Simulation summary

PET-MAD-S 1.6 (machine-learned potential) run on Ni3SnPbS2 in R-3m, +2% biaxial strain in the (0001) plane finished: atomic volume = 17.4 Å^3/atom
DFT (r2SCAN) run on Hg4Se3Te in P3m1 finished: C44 = 10.92 GPa, Poisson's ratio (Voigt–Reuss–Hill average) = 0.374, longitudinal sound velocity vl (polycrystalline) = 2.855 km s⁻¹, vt (polycrystal) = 1.281 km s⁻¹, Debye temperature from elastic constants = 136.9 K
DFT (PBE) run on Co2Cu3Al2 in #160, ε_biax = +1% in the (0001) plane finished: DOS within ~0.2 eV of EF = 0.727 states/eV per atom, spin polarisation of the electronic states near the Fermi level = -48.59 %, maximum site-projected spin moment = 1.655 μ_B
PBE+D3(BJ) run on P2S3 in Pnma finished: theoretical density = 2.724 g/cc, mean distance to the closest neighbouring atom = 2.149 Å, lattice parameter a = 10.68 Å, lattice parameter b = 3.338 Å, c = 10.82 Å, average distance from the S site to the atoms in its nearest-neighbour shell = 2.312 Å
DFT (r2SCAN) run on ZrNbGe4 in F222 finished: DOS within ~0.2 eV of EF = 0.304 states/eV per atom
DFT (PBE) run on TiMnO4 in Cmmm finished: atomic volume = 10.1 Å^3/atom
DFT (r2SCAN) run on Li6Mn2GeF18 in #150 finished: maximum site-projected spin moment = 2.820 μ_B
PET-OMAD-S (machine-learned potential) run on zinc-blende CdTe in F-43m, +1% biaxial strain in the (110) plane finished: atomic volume = 34.6 Å^3/atom [lab value: unstrained CdTe (F-43m): volume = 34.01 Å³/atom (diffraction)]
MACE-MPA-0 (machine-learned potential) run on cubic perovskite PbSnO3, Pmmm initial structure finished: ΔE relative to Pm-3m = 0.00 meV atom⁻¹
DFT (r2SCAN) run on Sc5BN6 in #156 finished: average electron effective mass = 0.35 mₑ
r2SCAN+D3(BJ)-ATM run on InAl2BAs4 in #160 finished: enthalpy of formation = -0.20 eV per atom
DFT (PBE) run on MgTlH3 in Pm-3m, +3% biaxial strain in the (110) plane finished: atomic volume = 13.8 Å^3/atom
DFT (PBEsol) run on SbAlPAs in #156 finished: theoretical density = 3.957 g/cc, mean distance to the closest neighbouring atom = 2.485 Å, lattice parameter a = 3.878 Å, c = 8.205 Å, ⟨dNN⟩ (Sb site, 4-fold coordination) = 2.890 Å
DFT (r2SCAN) run on SrCo2Ge2 in #139 finished: DOS within ~0.2 eV of EF = 0.364 states/eV per atom
DFT (r2SCAN) run on Cu2WS4, atomically thin sheet finished: CBM depth below vacuum = 4.10 eV
DFT (r2SCAN) run on LiSbSe2 in #156 finished: atomic volume = 29.3 Å^3/atom